{"compound": "tetragonal Al9Mo3Ti4", "space_group": "#123", "system": "W(Ti) (site 2 of 3), substituted fraction x = 1/8", "method": "DFT-r2SCAN", "unit-cell edge length a [Å]": 5.487, "cell length c [Å]": 8.219, "mean distance between the dopant and its 12 nearest neighbours [Å]": 2.780, "volume change per atom [%]": -0.151}
{"compound": "tetragonal AgKC2", "space_group": "#131", "method": "DFT-HSE06", "unit-cell edge length a [Å]": 5.253, "cell length c [Å]": 7.611, "D_calc [g/cm^3]": 2.704, "average nearest-neighbor distance [Å]": 1.946, "mean bond length at the Ag site for 2-fold coordination [Å]": 2.008}
{"compound": "trigonal InB2P2As", "space_group": "#156", "system": "Se(As), substituted fraction x = 1/4", "method": "DFT-r2SCAN", "unit-cell edge length a [Å]": 3.562, "cell length c [Å]": 9.105, "mean distance between the dopant and its 4 nearest neighbours [Å]": 2.257, "volume change per atom [%]": 0.839}
{"compound": "hexagonal GaMg2", "space_group": "#194", "system": "In(Mg), substituted fraction x = 1/36", "method": "DFT-r2SCAN", "unit-cell edge length a [Å]": 3.185, "cell length c [Å]": 14.01, "mean distance between the dopant and its 12 nearest neighbours [Å]": 3.111, "volume change per atom [%]": 1.135}
{"compound": "tetragonal Pd2Pt9Sb", "space_group": "#123", "system": "Au(Pd), substituted fraction x = 1/8", "method": "DFT-r2SCAN", "unit-cell edge length a [Å]": 4.008, "cell length c [Å]": 11.70, "mean distance between the dopant and its 12 nearest neighbours [Å]": 2.821, "volume change per atom [%]": 0.366}
{"compound": "TbFe4Al8", "space_group": "I4/mmm", "method": "DFT-PBEsol", "unit-cell edge length a [Å]": 8.613, "cell length c [Å]": 4.960}
{"compound": "orthorhombic silicon disulfide", "method": "HSE06+D3", "unit-cell edge length a [Å]": 5.546, "lattice parameter b [Å]": 10.15, "cell length c [Å]": 5.531, "experimental value": "a = 5.564 Å (structure determination, on the paper's own axes)"}
{"compound": "rhombohedral IGZO", "space_group": "#160", "system": "Nb(Ga), substituted fraction x = 1/4", "method": "DFT-r2SCAN", "unit-cell edge length a [Å]": 3.352, "cell length c [Å]": 26.05, "mean distance between the dopant and its 5 nearest neighbours [Å]": 2.008, "volume change per atom [%]": 3.639}
{"compound": "monoclinic PdAg2O2", "space_group": "#12", "method": "DFT-r2SCAN", "unit-cell edge length a [Å]": 10.02, "lattice parameter b [Å]": 2.996, "cell length c [Å]": 5.103}
{"compound": "tetragonal Al2Co3Nb", "space_group": "#123", "system": "Cd(Al), substituted fraction x = 1/8", "method": "DFT-r2SCAN", "unit-cell edge length a [Å]": 2.807, "cell length c [Å]": 9.462, "mean distance between the dopant and its 8 nearest neighbours [Å]": 2.545, "volume change per atom [%]": 2.463}
{"compound": "trigonal Mo3W2Nb4", "space_group": "#164", "system": "Zr(Nb) (14-fold site), substituted fraction x = 1/16", "method": "DFT-r2SCAN", "unit-cell edge length a [Å]": 4.553, "cell length c [Å]": 8.385, "mean distance between the dopant and its 14 nearest neighbours [Å]": 3.005, "volume change per atom [%]": 0.529}
{"compound": "orthorhombic TaLaN2O", "space_group": "#26", "system": "Si(N) (6-fold site), substituted fraction x = 1/16", "method": "DFT-r2SCAN", "unit-cell edge length a [Å]": 4.040, "lattice parameter b [Å]": 5.799, "cell length c [Å]": 5.976, "mean distance between the dopant and its 2 nearest neighbours [Å]": 2.403, "volume change per atom [%]": 4.982}
{"compound": "monoclinic Zn3CdMgO5", "space_group": "#8", "method": "DFT-r2SCAN", "unit-cell edge length a [Å]": 10.92, "lattice parameter b [Å]": 3.286, "cell length c [Å]": 8.092}
{"compound": "Hf3V2Ge3", "space_group": "P63/mcm", "system": "Mo substituting for Hf, 1 in 12", "method": "DFT-r2SCAN", "unit-cell edge length a [Å]": 7.691, "cell length c [Å]": 5.175, "mean distance between the dopant and its 5 nearest neighbours [Å]": 2.644, "volume change per atom [%]": -1.244}
{"compound": "orthorhombic magnesium orthovanadate", "space_group": "#64", "system": "Ta(V), substituted fraction x = 1/4", "method": "DFT-HSE06", "unit-cell edge length a [Å]": 6.068, "lattice parameter b [Å]": 11.56, "cell length c [Å]": 8.361, "mean distance between the dopant and its 4 nearest neighbours [Å]": 1.852, "volume change per atom [%]": 2.558}
{"compound": "tetragonal Ga2Mg", "space_group": "#139", "method": "DFT-r2SCAN", "unit-cell edge length a [Å]": 3.064, "cell length c [Å]": 11.74, "D_calc [g/cm^3]": 4.931, "average nearest-neighbor distance [Å]": 2.875, "closest atom–atom distance [Å]": 2.828}